At the LDA level, a (100)-oriented monoclinic Ti2ZrN3 surface (C2/m) (13.0 Å film) shows an E_vac − E_F of 2.93 eV. At the GGA-PBE level, the (11-20) surface of WSiC2 (R3m) (7.8 Å film) shows an E_vac − E_F of 4.59 eV. According to BLYP, a (0001)-oriented C40 CrSi2 surface (6.4 Å film) (remark: doubtful) has an E_vac − E_F of 3.90 eV. As measured, CrSi2 (P6222) has a work function of 3.7 eV. At the GGA-PBEsol level, the (010) surface of Fe5Co (Cmmm) (17.9 Å film) shows an E_vac − E_F of 4.96 eV. According to GGA-PBEsol, a (001)-oriented cubic CdO surface (Fm-3m) (11.7 Å film) has an E_vac − E_F of 5.01 eV. At the LDA level, a (100)-oriented tetragonal Ga2Te5 surface (I4/m) (3.9 Å film) shows an E_vac − E_F of 5.76 eV. According to GGA-PBE, a (010)-oriented orthorhombic ScGe surface (Cmcm) (5.1 Å film) has an E_vac − E_F of 2.95 eV. At the AM05 level, a (110)-oriented tetragonal TiTaC2 surface (P4/mmm) (8.8 Å film) shows an E_vac − E_F of 3.62 eV. According to GGA-PBE, a (100)-oriented tetragonal RuO2 surface (P42/mnm) (6.7 Å film) has an E_vac − E_F of 5.63 eV. As measured, RuO2 (P42/mnm) has a work function of 5.1 eV. According to optB88-vdW, a (110)-oriented cubic CoTi surface (Pm-3m) (12.5 Å film) has an E_vac − E_F of 4.50 eV. According to r²SCAN, the (110) surface of B2 TiRu (Pm-3m) (6.5 Å film) has an E_vac − E_F of 4.63 eV. According to LDA, a two-dimensional crystal of monoclinic MoSe2 (P21/m) (1 layer) has an E_vac − E_F of 5.37 eV. Experimentally, MoSe2 (hexagonal monolayer, P63/mmc) has a work function of 4.35 eV (monolayer, film, 300 K, UPS). At the optB88-vdW level, a two-dimensional crystal of 1T-TiSe2 (2 layers) shows an E_vac − E_F of 5.64 eV. At the LDA level, a (110)-oriented half-Heusler SnCuMg surface (4.4 Å film) shows an E_vac − E_F of 4.37 eV. At the WC level, the (11-20) surface of ZrWC2 (P-6m2) (6.1 Å film) shows an E_vac − E_F of 3.12 eV. According to GGA-PBE, a (110)-oriented tetragonal AlCu2Ti surface (P4mm) (4.1 Å film) has an E_vac − E_F of 4.28 eV.